Within r2SCAN+rVV10, InBa2KS4 [Cmc21, #36] is found to have a computed least direct gap of 3.02 eV.
Pb(OH)2 (plumbous hydroxide) [Pna21, #33] was studied in HSE06, where its computed least direct gap equals 4.05 eV.
Pb2Na2S3 [I213, #199] was studied in HSE06, where its computed least direct gap equals 1.93 eV.
PbHfO3 (lead hafnium oxide) [R3c, #161] was studied in HSE06, where its computed least direct gap equals 4.17 eV, its computed band gap with spin-orbit coupling equals 3.90 eV, its density equals 10.00 g/cm³ and its energy above competing phases equals 31 meV/atom. When PbHfO3 (perovskite, Pbam) is measured, the band gap is 3.4 eV (optical measurement).
Within HSE06, Mg2AgCsTe3 [P42/mmc, #131] is found to have a computed least direct gap of 1.63 eV.
HgIn2Se4 [I-4] was studied in HSE06, where its computed least direct gap equals 1.45 eV. When it is measured, the band gap is 1.58 eV (experimental column of Table 2).
Rb3Au3P2 [R-3m] was studied in HSE06, where its computed least direct gap equals 1.86 eV.
Within r²SCAN, MgSiO3 (magnesium metasilicate) [Pm-3m, #221] is found to have a computed least direct gap of 5.09 eV. Experimentally, MgSiO3 (enstatite, Pbca) has a band gap of 8.8 eV (300 K, normal-incidence specular reflectance).
scheelite-type BiLiF4 was studied in HSE06, where its computed least direct gap equals 6.54 eV, its density equals 6.16 g/cm³ and its energy above competing phases equals -13 meV/atom.
Within HSE06, HgTlCl3 [Pnma, #62] is found to have a computed least direct gap of 3.45 eV. As measured, it has a band gap of 2.74 eV (single crystal, 292 K, optical absorption edge).
vacancy-ordered double perovskite cesium hexabromostannate(IV) [Fm-3m, #225] was studied in HSE06, where its computed least direct gap equals 2.36 eV and its computed band gap with spin-orbit coupling equals 2.25 eV.
Li7VN4 (lithium nitridovanadate) [P-43m, #215] was studied in HSE06, where its computed least direct gap equals 3.80 eV.
OsNaTeO6 [P2/c, #13] was studied in r2SCAN+rVV10, where its computed least direct gap equals 0.84 eV.
SmKSe4 [P4/nbm, #125] was studied in PBE (remark: 4f levels left out), where its computed least direct gap equals 1.37 eV.
CrCoLi2O4 [R-3m, #166] was studied in r2SCAN+U, where its computed least direct gap equals 2.47 eV.
CdCrB2F8 [P-1, #2] was studied in r2SCAN+rVV10, where its computed least direct gap equals 1.40 eV.
MnPt3O4 [Cmmm] was studied in r2SCAN+U, where its computed least direct gap equals 0.44 eV.
Cs2HgPdCl6 [I4/mmm] was studied in HSE06, where its computed least direct gap equals 2.40 eV.
Within HSE06, Tl3SbS3 [R3m, #160] is found to have a computed least direct gap of 1.11 eV.
Mo2FeKO8 [P-3m1, #164] was studied in HSE06, where its computed least direct gap equals 3.89 eV.
Within HSE06, CsBF4 (cesium fluoborate) [P42/nmc, #137] is found to have a computed least direct gap of 10.00 eV.
Within HSE06, AlCsH2 [Cmcm, #63] is found to have a computed least direct gap of 1.39 eV.
SrAcCuH6 [I4mm] was studied in r2SCANh, where its computed least direct gap equals 1.30 eV, its density equals 6.10 g/cm³ and its energy above competing phases equals 26 meV/atom.
Within HSE06, ThOF2 [P63/mmc] is found to have a computed least direct gap of 7.15 eV.
Within HSE06, Bi2InSe4Cl [C2/m] is found to have a computed least direct gap of 1.96 eV.
Within HSE06, ZrNCl (zirconium chloronitride) [P3m1, #156] is found to have a computed least direct gap of 4.53 eV. As measured, ZrNCl (R-3m) has a smallest direct gap of 3.4 eV (at an unstated temperature, by optical absorption).
SrRaI4 [P4/mmm, #123] was studied in r2SCAN+rVV10, where its computed least direct gap equals 3.52 eV.
HfNF [P4/nmm, #129] was studied in HSE06, where its computed least direct gap equals 0.20 eV.
Within HSEsol, Rb3SbSe3 [P213, #198] is found to have a computed least direct gap of 3.18 eV, a density of 3.95 g/cm³ and an energy above competing phases of -86 meV/atom.
Within r2SCAN+rVV10, monoclinic europous iodide is found to have a computed least direct gap of 1.42 eV.
Within HSE06, MoK2O3S [C2/m, #12] is found to have a computed least direct gap of 4.04 eV.
post-spinel V2NaO4 was studied in r2SCANh, where its computed least direct gap equals 1.34 eV and its density equals 4.47 g/cm³.